Calculated properties

[DFT-PBE] K2TiF6 (space group P-3m1): V/N = 16 Å³ per atom; vs measured: volume = 14.63 Å³/atom (diffraction)
[MACE-MPA-0 (machine-learned potential)] ZnSnPBi (space group Pmm2): V/N = 29 Å³ per atom
[DFT-PBE] Cd2SSe (space group P3m1): V/N = 28 Å³ per atom
[SevenNet-0 (machine-learned potential)] wurtzite InN (space group P63mc), +0.8% uniaxial strain along [0001]: V/N = 16 Å³ per atom; vs measured: unstrained InN (P63mc): volume = 15.39 Å³/atom (diffraction)